DFT results

We ran r2SCAN meta-GGA on Ca2HgSSe2 in Cmc21 and found that its ρ is 4.390 g/cm3, its mean NN distance is 2.653 Å, its cell parameter a is 14.45 Å, its b lattice parameter is 8.244 Å, its lattice constant c is 5.979 Å and its mean distance d<sub>avg</sub> of the 4 nearest atoms from the Ca site is 2.870 Å.
We ran CAM-B3LYP on BiSbSe<sub>3</sub> in P2<sub>1</sub>/m, #11 and found that its average volume per atom is 34.3 A^3/atom.
When AgGaSe2 in P42/m is calculated with DFT (PBEsol), the average volume per atom is 29.6 A^3/atom. When AgGaSe2 (I-42d) is measured, the volume is 24.26 Å³/atom (diffraction).
When ZrAuGa in C2/m, #12 is calculated with AM05 (remark: doubtful: it includes the strain energy of another functional's geometry), the E<sub>f</sub> is -0.62 eV per atom.